compound & space group & case & method & result & measured \\
\hline
AgI & - & sheet & r²SCAN+D3(BJ) & computed direct band gap 2.546 eV & - \\
Au₂O₃ & Fdd2 & +2.4% strain applied along the [001] axis & r²SCAN & computed direct band gap 1.523 eV & - \\
Al₂GaInP₄ & Pm & -0.75% strain applied along the [010] axis & HSE06@PBE & computed direct band gap 2.275 eV & - \\
In2Ga3AlP6 & Cm & - & DFT-LDA & computed direct band gap 0.977 eV & - \\
Mg₅O₆Zn & C2/m & (010) biaxial strain, ε = -0.75% & revPBE+D3(BJ) & computed direct band gap 3.598 eV & - \\
O₃PbTi & Amm2 & - & PBE+U & computed direct band gap 2.328 eV & - \\
Cr₂S₃ & R-3 & - & B3LYP & computed direct band gap 1.665 eV; max. atomic spin moment m_s 2.556 Bohr magnetons & band gap = 0.98 eV (powder, UV-Vis absorption), ordered moment = 1.82 μB (β, for Cr, 4.2 K, Cr III site) \\
GeHfO₈Si₂ & C2 & - & HSE06@PBE & computed direct band gap 6.402 eV & - \\
ordered Mg₀.₈Hg₀.₂O & R-3m & - & DFT-LDA & computed direct band gap 1.181 eV & - \\
ordered Hg₀.₂₅Zn₀.₇₅S & Pm & at p = 3 GPa & PBE0@PBE & computed direct band gap 3.099 eV & - \\
Bi₂GeTe₄ & R-3m & at p = 3 GPa & HSE & computed direct band gap 0.685 eV & Bi2GeTe4 (R-3m) at ambient pressure: band gap = 0.18 eV \\
AsBiF₁₂Li₂ & P-1 & +1% strain applied along the [001] axis & HSE06@PBE & computed direct band gap 4.901 eV & - \\
ordered Ge₀.₅Si₀.₅O₂ & F-43m & - & HSE & computed direct band gap 6.207 eV & - \\
TaNbO5 & Pm & -1.5% uniaxial strain along [001] & GGA-PBE & computed direct band gap 2.582 eV & - \\
Ca2VN3 & C2/c & +1.5% biaxial strain in the (001) plane & GGA-PBEsol & computed direct band gap 1.819 eV & - \\
AlN₃Sc₂ & P-3m1 & +0.8% strain applied along the [0001] axis & PBEsol0 & computed direct band gap 3.709 eV & - \\
hexagonal Li3Sb & P63/mmc & at 4.5 GPa & GW (G0W0 from PBE) & computed direct band gap 2.588 eV & Li3Sb (Fm-3m): smallest direct gap = 3.1 eV (film, optical) \\
AlGa3B4N4P4 & P-6m2 & +3% biaxial strain in the (0001) plane & optB88-vdW & computed direct band gap 0.513 eV & - \\
SnSiWO6 & R3 & +1% uniaxial strain along [0001] & GGA-PBE & computed direct band gap 1.716 eV & - \\
ScPbPCl2 & P-6m2 & - & HSEsol & computed direct band gap 1.627 eV & - \\
KLaZr2O6 & P4/mmm & - & GGA-PBEsol & computed direct band gap 3.177 eV & - \\
3R-S₂W & - & - & rVV10 & computed direct band gap 1.773 eV & smallest direct gap = 2.06 eV (3R, 77 K, A exciton transition energy, exciton binding not added) \\
h-BN & P63/mmc & +1.5% biaxial strain in the (0001) plane, other dimensions held & GW (G0W0 from PBE) & computed direct band gap 4.767 eV & BN (hexagonal (layered), P63/mmc): smallest direct gap = 6.42 eV (film, 300 K, photocurrent excitation spectroscopy) \\
ordered Sn₀.₅Si₀.₅O₂ & P2 & ε_biax = +2% in the (001) plane, all other strains zero & DFT-LDA & computed direct band gap 2.614 eV & - \\